DFT results

Q: What does r2SCAN+rVV10 give for CsDy(C2O4)(SO4)·H2O [P21/c]?
A: The splitting of the top two valence bands is 0.00 eV.

Q: What does r2SCAN+rVV10 shifted to the HSE06 gap give for C5H6ClN3O3 [P21/c]?
A: The direct absorption onset at α = 1 μm⁻¹ is 3.76 eV, the calculated energy difference ΔE (absorption onset minus band gap) is 0.07 eV, the direct absorption onset at α = 10 μm⁻¹ is 3.97 eV, the α_dir(589 nm) is 0.00 per μm and the theoretical maximum power conversion efficiency of a 0.5 μm thick solar cell from direct absorption is 0.4 %.

Task: estimate the DFT-r2SCAN result for ordered Ba0.5Sr0.5Pt5 [Pmmm].
Answer: bare plasma frequency ωpl 4.31 eV, rms band velocity at the Fermi level 5.13 ×10⁵ m/s, ρ0λ product 14.6 ×10⁻¹⁶ Ω m², min. plasma freq. 4.08 eV, maximum plasma energy ħω_p 4.73 eV and ρ × λ (best axis) 11.4 ×10⁻¹⁶ Ω m²

In the lab, Eu2SiO4 (P21/c) shows a band gap of 2.5 eV (295 K, optical absorption edge).
Q: What does DFT-HSE06 give for Eu2SiO4 [Pnma]?
A: The calculated band gap Eg is 2.19 eV.